Calculated properties

In6PAs4Sb (No. 156), neutral As-site vacancy (V_As) (site 2 of 4), 36-atom host supercell by DFT-PBEsol → computed energy gap between occupied and unoccupied states 0.000 eV
perovskite bismuth indate(100) surface (No. 33), 11.9 Å thick by PBEsol+D3 → E_vac − E_VBM 6.0 eV
Bi2Sb2Ga2Te9, Sn substitutional on Sb (Sn_Sb) in a sheet, site fraction 1/4 by DFT (LDA) → computed largest E_g near the Fermi energy 0.468 eV, computed energy gap between occupied and unoccupied states 0.000 eV
SrMg5 (No. 191), neutral H at an interstitial site (H_i), 72-atom host supercell by DFT (r2SCAN) → largest atomic shift in the host crystal 0.222 Å
Na2BaMgP2O8 (No. 147), N substitutional on O (N_O) (5-fold site), site fraction 1/24 by r2SCAN+D4 → substitution energy E_sub 5.6 eV
ZrTa3C4 (No. 139), neutral Zr on the Ta site (Zr_Ta) (site 2 of 2), 40-atom host supercell by DFT (r2SCAN) → mean density of states in a window of roughly ±0.4 eV centred on E_F 0.275 states/eV per atom
Fe5Al8 (I-43m), Pt substituting for Fe (12-fold site), 1 in 10 by hybrid DFT (HSE06) → mean density of states in a window of roughly ±0.4 eV centred on E_F 0.302 states/eV per atom, spin polarization near the Fermi level -14.32 %, net μ_spin per cell 19.09 μB, maximum site-projected spin moment 2.776 μB
Sr2TeBr2 (No. 164), S substitutional on Br (S_Br), site fraction 1/12 by rev-vdW-DF2 (remark: doubtful: the moment doesn't fit the electron count, so bands are partly filled on this k-mesh) → computed largest E_g near the Fermi energy 2.867 eV, computed energy gap between occupied and unoccupied states 0.000 eV
Rh5Zn4Si(101) surface (No. 123), 11.6 Å thick by optB86b-vdW → electron work function 4.4 eV
La2PbI2 (P-3m1), sheet, 1 layer by rVV10 → energy of cleavage 0.3 J m⁻²
Cu5NiSb2 (No. 139) by MACE-MPA-0 (machine-learned potential) → polycrystalline transverse sound velocity 1.774 km s⁻¹, Θ_D (elastic) 244.8 K
CsGaBr4 (Pnma), (100) surface, 18.2 Å film by MS0 → E_vac − E_VBM 6.7 eV
Na2MgAlF7 weberite, S substitutional on F (S_F) (next to 1 Al), site fraction 1/28 by vdW-DF-cx (remark: doubtful: it includes the strain energy of another functional's geometry) → substitution energy E_sub 5.9 eV
Sr2SbBr (No. 141) by DFT (r2SCAN) → C33 34.20 GPa, C44 13.13 GPa, Voigt-Reuss-Hill Poisson ratio ν_VRH 0.230, polycrystalline longitudinal sound velocity 3.410 km s⁻¹, polycrystalline transverse sound velocity 2.020 km s⁻¹, Θ_D (elastic) 200.6 K
KTlInF7 (No. 38) by vdW-DF2 (remark: doubtful: it includes the strain energy of another functional's geometry) → ΔE_f -2.4 eV per atom
Ag2CdGeSeTe3 (No. 8) by DFT (r2SCAN) → ΔE_f -0.2 eV per atom
Cu3Sn (P63/mmc) by PET-MAD-S 1.6 (machine-learned potential) → volume per atom 14 A^3/atom [expt.: Cu3Sn (Cmcm): volume = 14.29 Å³/atom (293 K, diffraction)]
ZrAuGe2 (No. 129), Si substitutional on Ge (Si_Ge) (next to 4 Ge and 4 Zr), site fraction 1/16 by HSE12s → mean density of states in a window of roughly ±0.4 eV centred on E_F 0.362 states/eV per atom
SnGe6Si (No. 8), Sb substitutional on Ge (Sb_Ge) (site 4 of 12), site fraction 1/36 by DFT (r2SCAN) → length of lattice vector a 7.091 Å, unit-cell parameter b 4.094 Å, unit-cell parameter c 26.83 Å, average of the 4 shortest interatomic distances from the doping site 2.652 Å, change in cell volume per atom 1.374 %
Fr2PdBr6 (No. 225), Co substitutional on Pd (Co_Pd), site fraction 1/4 by r2SCAN+rVV10 → net μ_spin per cell 0.952 μB
HgAsP, film with its surfaces parallel to the (11-20) planes, ~9 Å thick, indexed on the ordered crystal's axes, outermost P replaced by N by HSE12s → CBM depth below vacuum 4.4 eV
Heusler TaCo2Al, Cu substitutional on Co (Cu_Co), site fraction 1/16 by DFT (r2SCAN) → mean density of states in a window of roughly ±0.4 eV centred on E_F 0.273 states/eV per atom, spin polarization near the Fermi level 35.14 %, net μ_spin per cell 15.81 μB, maximum site-projected spin moment 1.240 μB
Zr3Ir4 (No. 148), Zn substitutional on Ir (Zn_Ir) (14-fold site), site fraction 1/16 by OFR2 (remark: doubtful: it includes the strain energy of another functional's geometry) → substitution energy E_sub 0.2 eV
K2CdSbH(010) surface (No. 11), 4.8 Å thick by hybrid DFT (HSE06) → vertical distance between the film's topmost and bottommost nuclei 3.609 Å, shortest interatomic distance 1.846 Å
GaAl6P3As4 (No. 2), neutral P on the As site (P_As) (next to 5 Al and 1 Ga), 28-atom host supercell by DFT (r2SCAN) → mean outward relaxation of the nearest neighbours around the defect -0.077 Å, largest atomic shift in the host crystal 0.112 Å
Zn3GaAlN4 (No. 9), neutral Zn on the Ga site (Zn_Ga), 36-atom host supercell by DFT (LDA) → computed largest E_g near the Fermi energy 0.787 eV, computed energy gap between occupied and unoccupied states 0.000 eV
IrCo4(101) surface (No. 139), 7.6 Å thick by hybrid DFT (HSE06) → mean density of states in a window of roughly ±0.2 eV centred on E_F 0.305 states/eV per atom, spin polarization near the Fermi level -8.09 %, maximum site-projected spin moment 2.304 μB
InGa6P5As2 (No. 160) by hybrid DFT (HSE06) → computed largest E_g near the Fermi energy 1.258 eV, computed energy gap between occupied and unoccupied states 1.258 eV
In3SbS6 (No. 11) by DFT (r2SCAN) → ΔE_f -0.6 eV per atom
α-NaFeO2-type KCeS2 by r2SCANh → computed energy gap between occupied and unoccupied states 1.790 eV, maximum site-projected spin moment 0.984 μB [expt.: ordered moment = 0.32 μB (delafossite, rhombohedral, for Ce, 0.072 K, neutron powder diffraction)]
NiAgCu2Al6(010) surface (No. 8), 6.2 Å thick by DFT-PBEsol → electron work function 4.6 eV
Sr2Rh3PtGa4 (No. 115), neutral Pt on the Ga site (Pt_Ga) (site 2 of 3), 30-atom cell, chemical potentials of the pure elements by r2SCAN+rVV10 → E_form 0.9 eV